First-principles data

trigonal Bi2CaO6 (space group No. 162) / BLYP+D3(BJ) (remark: doubtful: it relaxed to a cell whose proportions differ from the given one's by over 8%) / elastic Debye temperature θD 319.1 K
monoclinic Al2Si2O7 (space group No. 12) / MACE-MPA-0 (machine-learned potential) / compression modulus 171 GPa
Cs2AuCl (space group P4/mmm) / r2SCAN+D3(BJ) / volume 36.3 Å³/atom
rhombohedral SrBaRbO6I (space group No. 146) / MACE-MPA-0 (machine-learned potential) / lowest Γ-point phonon frequency excluding acoustic modes (imaginary reported as negative) 84.56 cm-1
tetragonal hafnium zirconate (HfZrO4) (space group No. 88) / PBEsol / volume 10.9 Å³/atom
tetragonal copper zinc tin sulphide (Cu2ZnSnS4) (space group No. 82), +3% uniaxial strain along [001], other dimensions held / HSE06 / lowest Γ-point phonon frequency excluding acoustic modes (imaginary reported as negative) 75.60 cm-1
monoclinic SrAs2O6 (space group No. 12) / r2SCAN+D3(BJ)-ATM (remark: without LO-TO splitting) / highest optical phonon frequency at Γ 857 cm-1
tetragonal CuRhYSi2 (space group No. 119), on the lattice of YAuCuSi2 / HSE06 / computed electronic band gap 0.00 eV
tetragonal Ga4V2Ag (space group No. 139) / PBEsol / N(E) within ~0.2 eV of EF 0.610 states/eV per atom
rhombohedral In3GaN4 (space group No. 166) / PBEsol / computed lowest direct band-gap energy E_dir 0.410 eV
hexagonal InScS2 (space group No. 194), -4.5% biaxial strain in the (0001) plane, other dimensions held / N12 (remark: without LO-TO splitting) / highest optical phonon frequency at Γ 399 cm-1
orthorhombic RbCsSbF5 (space group No. 38) / r2SCAN+SOC (remark: doubtful: it includes the strain energy of another functional's geometry) / formation energy per atom -2.83 eV per atom
WHfMoO6 (space group P1) / PBEsol (remark: not the ground state) / density 5.569 g/cm^3 / average distance from each atom to its closest neighbor 1.848 Å / lattice parameter a 4.982 Å / average of the 4 shortest interatomic distances from the Mo site 1.832 Å
tetragonal Hg2LiBSe4 (space group No. 82), +1.5% biaxial strain in the (001) plane / r2SCAN (remark: doubtful) / average high-frequency dielectric constant 8.632 / zero-frequency electronic refractive index (directional average) 2.938
FeTe (space group P63/mmc) / MS-PBEl / N(E) within ~0.2 eV of EF 0.864 states/eV per atom / average band velocity magnitude at EF 3.113 10⁵ m/s / spin polarisation of the electronic states near the Fermi level -21.09 % / max. atomic spin moment ms 1.747 μ_B; vs measured: FeTe (P4/nmm): ordered moment = 2 μB (for Fe)
BaAu2P2 (space group P21/m) / PET-OMat-S (machine-learned potential) / G_Hill 22.22 GPa / VRH Young's modulus 61.05 GPa / Voigt-Reuss-Hill Poisson ratio ν_VRH 0.374 / polycrystalline longitudinal sound velocity 3.470 km s⁻¹ / transverse wave speed cT in a polycrystalline solid 1.559 km s⁻¹ / elastic Debye temperature θD 188.1 K
B2 LuZn (space group Pm-3m) / BLYP / volume 21.4 Å³/atom; vs measured: volume = 21.27 Å³/atom (diffraction)
rhombohedral BaB2HfO6 (space group No. 148) / HSE06+BSE / lowest direct exciton binding energy 0.975 eV / index of refraction n at a wavelength of 589 nm accounting for electron-hole attraction 1.890
tetragonal Al2AuZr2 (space group No. 127) / r2SCAN / N(E) within ~0.2 eV of EF 0.315 states/eV per atom
tetragonal YBaSe2F (space group No. 123) / PBEsol / direction-averaged hole mass mh (harmonic mean) 0.426 mₑ / G_Hill 32.93 GPa / VRH Young's modulus 83.56 GPa / elastic tensor component C11 128.5 GPa / elastic tensor component C12 29.65 GPa
tetragonal Hf5Ta2 (space group No. 139) / PBEsol / compression modulus 123 GPa
Ta4NiCo (space group I422) / r2SCAN / N(E) within ~0.2 eV of EF 0.883 states/eV per atom
Ti2InAlC (space group P4/mmm), on the lattice of Sc2InAlC / PBEsol / N(E) within ~0.2 eV of EF 0.970 states/eV per atom / directionally averaged bare plasma frequency 3.592 eV / in-plane Drude plasma frequency 3.626 eV / Drude plasma frequency for light polarized along c 3.524 eV / orientationally averaged ρλ figure of merit 12.09 10⁻¹⁶ Ω m² / in-plane ρλ product 12.63 10⁻¹⁶ Ω m²
tetragonal SrClI (space group No. 129) / PET-MAD-S 1.6 (machine-learned potential) / volume 31.8 Å³/atom
tetragonal Al3W8C (space group No. 89) / HSE06 / transverse wave speed cT in a polycrystalline solid 2.870 km s⁻¹ / elastic Debye temperature θD 393.4 K
YScZn6 (space group P4/mmm) / r2SCAN / N(E) within ~0.2 eV of EF 0.293 states/eV per atom
RhCo3Pt2 (space group P2/m) / PET-OMat-S (machine-learned potential) / formation energy per atom -0.04 eV per atom
tetragonal ZnPt2Rh (space group No. 119) / PBEsol / ρ(300 K) 52.5 μΩ·cm
tetragonal SnAg2MgTe4 (space group No. 82), -1.2% uniaxial strain along [100] / HSE06 / volume 33.7 Å³/atom
orthorhombic MnCu2SiSe2Te2 (space group No. 42) / HSE06 / computed electronic band gap 1.34 eV
orthorhombic TaZr2N3 (space group No. 71) / PBEsol / lowest Γ-point phonon frequency excluding acoustic modes (imaginary reported as negative) 89.57 cm-1
cubic AgIrSc2 (space group No. 225) / PBEsol / volume 17.5 Å³/atom